First-principles data

formula  symmetry  case  theory  remark  top zone-centre optical mode [cm-1]  measured
InNiCu$_2$  F-43m  -  PET-OMat-S (machine-learned potential)  without LO-TO splitting  206  -
PbSnSSe  R3m  -  PET-OMAD-S (machine-learned potential)  without LO-TO splitting  183  -
tetragonal zirconium(IV) oxide  -  +3% uniaxial strain along [110]  DFT (PBEsol)  without LO-TO splitting  632  unstrained ZrO2 (tetragonal, P42/nmc): highest zone-centre phonon 648 cm⁻¹ (powder, Raman spectroscopy)
YLiS$_2$  R-3m  -  DFT (PBEsol)  without LO-TO splitting  309  -
cubic barium metatitanate  Pm-3m  -  DFT (PBEsol)  without LO-TO splitting  466  BaTiO3 (P4mm): highest zone-centre phonon 515 cm⁻¹ (single crystal, Raman)
GaInPAs  P-4m2  +0.75% biaxial strain in the (001) plane  PET-MAD-S 1.6 (machine-learned potential)  without LO-TO splitting  337  -
marcasite-type FeSe2  Pnnm  -  r2SCAN meta-GGA  without LO-TO splitting  318  -
MoSSe  -  two-dimensional structure, +1.5% biaxial strain in its plane  DFT (PBEsol)  without LO-TO splitting  421  -
SnZrO$_4$  Cmmm  -  rigid-ion Morse (force field)  without LO-TO splitting  895  -
GaInSb$_2$  P3m1  -  PET-OMat-S (machine-learned potential)  without LO-TO splitting  190  -
Al4C2Ge  R3m  -  PET-MAD-S 1.6 (machine-learned potential)  without LO-TO splitting  830  -
Zn$_2$MgO$_3$  P3m1  -0.75% biaxial strain in the (0001) plane  DFT (PBE)  without LO-TO splitting  572  -
GeSi$_9$  R3m  -  MACE-MPA-0 (machine-learned potential)  without LO-TO splitting  418  -
matlockite (PbFCl)  P4/nmm  -2% biaxial strain in the (100) plane  DFT (PBEsol)  without LO-TO splitting  294  -
Sn$_4$Ge$_7$Si  P3m1  -  GFN1-xTB (tight binding)  without LO-TO splitting  376  -
SnTiS$_4$  P-3m1  -  r2SCAN+rVV10  without LO-TO splitting  380  -